Simulation summary

According to AM05, orthorhombic FeNi4 (Immm) ((100) biaxial strain, ε_∥ = +3%, ε_⊥ = 0) has a net magnetic moment of 1.05 μB/atom. Experiment gives unstrained Fe0.2Ni0.8 (alloy, Fm-3m) a saturation moment per atom of 1.03 μB (magnetisation).

According to LDA, cubic VS2 (Pa-3) has a net magnetic moment of 0.99 μB/atom.

At the r²SCAN level, FeCu4S4 (I-42m) (at 4.5 GPa) shows a net magnetic moment of 0.44 μB/atom.

According to PBEsol, tetragonal Na2MnSnS4 (I-4) ((001) in-plane biaxial strain of +3%) (remark: doubtful: it relaxed to a cell whose proportions differ from the given one's by over 8%) has a net magnetic moment of 0.00 μB/atom.